Simulation summary

- cubic ZrIn₆ [Fm-3m]: MACE-MPA-0 (machine-learned potential) (remark: without LO-TO splitting) highest Γ-point phonon frequency 172 1/cm
- Sc2Se2Te [Immm]: AK13 hole effective mass (harmonic mean over directions) 0.325 mₑ
- PdNi2Al3 [P4/mmm]: HSE06 hybrid DFT average volume per atom 12.6 Å3/atom
- tetragonal ordered Zr₀.₅Ti₂.₅ZnIn₂ [I4mm]: r2SCAN meta-GGA DOS near E_F (about ±0.4 eV) 0.828 states/eV per atom, maximum zone-centre vibrational frequency of the computational cell 264.0 1/cm, mixing enthalpy with respect to P4/mmm Zr₃ZnIn₂ and P4/mmm Ti₃ZnIn₂ 6.102 meV/atom
- tetragonal Ga₂AlBN₄ [P-42m], +1.5% biaxial strain in the (001) plane, other dimensions held: DFT-LDA calculated lowest direct band-gap energy E_dir 2.764 eV
- orthorhombic NbMo₂Pt [Ama2]: OFR2 calculated band gap 0.00 eV
- monoclinic CaOCl [C2/m]: DD-r2SCANH calculated lowest direct band-gap energy E_dir 7.749 eV
- hexagonal HfReSi [P-62m]: r2SCAN meta-GGA DOS near E_F (about ±0.2 eV) 0.244 states/eV per atom
- hexagonal LaSF [P6₃/mmc]: B1WC (remark: doubtful: it includes the strain energy of another functional's geometry) E − E(P4/nmm) 30.46 meV/atom
- hexagonal CdS [P6₃mc]: r2SCAN meta-GGA (remark: without LO-TO splitting) highest Γ-point phonon frequency 296 1/cm; vs observed: CdS (F-43m): highest zone-centre phonon = 246 cm⁻¹ (film, 4.1 nm, 100 K, in situ resonant Raman)
- orthorhombic Ag₂HgSnS₂Se₂ [Fmm2]: DFT (PBEsol) bulk modulus B_0 57 GPa
- Ca2CdWO6 [R3]: HSE06 hybrid DFT calculated band gap 4.64 eV